{"compound": "TiSn3S7Se", "space_group": "Cm", "system": "sheet, 2 layers", "method": "r2SCAN+D3(BJ)", "mean NN distance [Å]": 2.500, "thickness between the outermost atoms [Å]": 8.996, "average interlayer spacing [Å]": 5.963}
{"compound": "TaVO4", "space_group": "Cmmm, No. 65", "method": "r²SCAN", "near-Fermi-level density of states (DOS, window half-width ≈ 0.4 eV) [states/eV per atom]": 0.365, "degree of spin polarisation around EF [%]": 93.44, "largest single-site spin moment (m_max) [μ_B]": 1.479}
{"compound": "TiMoTe4", "space_group": "P-6m2, No. 187", "system": "neutral Te-on-Mo antisite (Te_{Mo}), 24-atom cell", "method": "rev-vdW-DF2", "mean outward relaxation of the nearest neighbours around the defect [Å]": 0.306, "maximum host-atom displacement [Å]": 0.700}
{"compound": "ordered W0.5Mo0.5S1.75Se0.25", "space_group": "P3m1, No. 156", "system": "P-for-S substitution (P_{S}) (site 2 of 7), 1 in 28", "method": "PBE+D3(BJ)", "cell length a [Å]": 3.172, "unit cell dimension c [Å]": 24.16, "average distance from the dopant site to its 3 nearest neighbors [Å]": 2.419, "change in average atomic volume [%]": -0.459}
{"compound": "1T-SnSe2", "space_group": "P-3m1", "method": "PET-OMat-S+D3(BJ) (machine-learned potential)", "average volume per atom [Å3/atom]": 25.7, "experiment": "volume = 25.64 Å³/atom (diffraction)"}
{"compound": "HgZnTe2", "space_group": "R3m", "system": "(11-20) surface, 6.7 Å film", "method": "PBE+D3(BJ)", "calculated Eg [eV]": 1.12}
{"compound": "Pt3Ni4", "space_group": "C2/m, No. 12", "system": "(100) surface plane, 5.3 Å film", "method": "PBE", "mean NN distance [Å]": 2.513, "geometric slab thickness excluding atomic radii [Å]": 4.574, "min. internuclear distance [Å]": 2.440}
{"compound": "GeSb2Se2Te2", "space_group": "R3m", "system": "sheet, 2 layers", "method": "r²SCAN", "remark": "doubtful", "workfunction [eV]": 5.96}
{"compound": "FeB-type YNi", "space_group": "Pnma, No. 62", "system": "(010) surface plane, 6.1 Å film", "method": "r²SCAN", "workfunction [eV]": 3.52}
{"compound": "MoSSe", "system": "neutral Mo-on-Se antisite in a sheet, 36-atom cell, from the pure elements", "method": "MACE-MPA-0 (machine-learned potential)", "formation enthalpy [eV]": 4.00}
{"compound": "BiSbSTe2", "space_group": "R3m, No. 160", "system": "2D sheet, 1 layer", "method": "HSE06", "remark": "doubtful", "ionization potential [eV]": 5.12}
{"compound": "InGa2Al3N6", "space_group": "Cm", "system": "(010) surface, 14.4 Å film", "method": "PBEsol", "mean NN distance [Å]": 1.893, "geometric slab thickness excluding atomic radii [Å]": 13.25, "min. internuclear distance [Å]": 1.787}
{"compound": "GaAlN2", "space_group": "Cm", "system": "neutral N vacancy (site 5 of 6), 36-atom cell, from the pure elements", "method": "PBE", "formation enthalpy [eV]": 4.65}
{"compound": "LaIrSi3", "space_group": "I4mm, No. 107", "system": "(100) surface plane, 6.4 Å film", "method": "PBEsol+SOC", "calculated Eg [eV]": 0.00, "experiment": "bulk LaIrSi3 (I4mm): band gap = 0 eV (a metal, no gap)"}
{"compound": "GaAl2P2As", "space_group": "Imm2, No. 44", "system": "(010) surface plane, 17.8 Å film", "method": "PBE+D3(BJ)", "calculated min. direct gap [eV]": 1.661}
{"compound": "Ge3Si3N8", "space_group": "Imm2", "system": "neutral O interstitial, 28-atom cell, from the pure elements", "method": "BLYP+D3", "remark": "doubtful: it includes the strain energy of another functional's geometry", "formation enthalpy [eV]": 2.07}